Experimentally, TiO2 (anatase, I41/amd) has a smallest direct gap of 3.98 eV (experiment quoted from earlier work). When O$_{2}$Ti(B) is calculated with DFT (PBEsol), the calculated minimum vertical band gap is 2.880 eV.
As measured, bulk O2Si (P42/mnm) has an optical gap of 8.75 eV (single crystal, 290 K, optical absorption threshold). When α-quartz O$_{2}$Si (0001) (14.7 Å film) is calculated with DFT (PBE), the calculated minimum vertical band gap is 3.712 eV.
We ran vdW-DF-cx on BiSbTe$_{3}$ (space group #10) (remark: doubtful: the gap is so narrow that the bands may be crossed or inverted) and found that its calculated minimum vertical band gap is 0.041 eV.
We ran DFT-LDA on ordered Sn$_{0.5}$Ge$_{0.5}$O$_{2}$ (010) (space group #65) (16.4 Å film) and found that its calculated minimum vertical band gap is 0.869 eV.
When rock-salt HLi (110) (9.9 Å film) is calculated with PBE+D3, the calculated minimum vertical band gap is 2.933 eV.
We ran PBE+D3(BJ) on a 2D slab of ordered InTe$_{0.5}$Se$_{0.5}$ (space group #160) (3 layers) and found that its calculated minimum vertical band gap is 0.649 eV.
We ran HSE06@PBE on ordered In$_{0.2}$Ga$_{0.4}$Al$_{0.4}$As (010) (space group #8) (8.2 Å film) and found that its calculated minimum vertical band gap is 1.927 eV.
When ordered Sc$_{0.25}$Ga$_{0.25}$Al$_{0.5}$N (space group #8) is calculated with GLLB-SC, the calculated minimum vertical band gap is 4.966 eV.
In the lab, bulk BrRb (Fm-3m) shows a band gap of 7.2 eV. We ran DFT-LDA on rock-salt BrRb (001) (space group #225) (6.8 Å film) and found that its calculated minimum vertical band gap is 4.689 eV.
We ran HSE06@PBE on the (010) surface of GaAl2As3 (space group Imm2) (12.1 Å film) and found that its calculated minimum vertical band gap is 2.255 eV.
As measured, bulk AlAs (F-43m) has a smallest direct gap of 3.0 eV (approximate). When SC16 AlAs (001) (7.0 Å film) is calculated with r2SCAN meta-GGA, the calculated minimum vertical band gap is 2.366 eV.
Experimentally, Ag3PS4 (Pmn21) has a band gap of 2.43 eV (powder, diffuse reflectance). We ran PBE0@PBE on Ag$_{3}$PS$_{4}$ (space group #31) and found that its calculated minimum vertical band gap is 3.012 eV.
When ordered Mg$_{0.5}$Zn$_{0.5}$Se (11$\bar{2}$0) (space group #156) (8.3 Å film) is calculated with PBE+D3(BJ), the calculated minimum vertical band gap is 2.366 eV.
As measured, BP (F-43m) has a smallest direct gap of 4.25 eV (film, photo- and electroreflectance). When cubic BP (110) (6.4 Å film) is calculated with r²SCAN+D3(BJ), the calculated minimum vertical band gap is 1.804 eV.
When bulk Zr0.5Ti0.5O2 (alloy, Pbcn) is measured, the band gap is 3.65 eV (diffuse reflectance at room temperature). We ran r2SCAN meta-GGA on ordered Zr$_{0.5}$Ti$_{0.5}$O$_{2}$ (010) (space group #11) (3.8 Å film) and found that its calculated minimum vertical band gap is 4.539 eV.
We ran HSE06 hybrid DFT on ClIn$_{2}$Sb (space group #187) and found that its calculated minimum vertical band gap is 0.874 eV.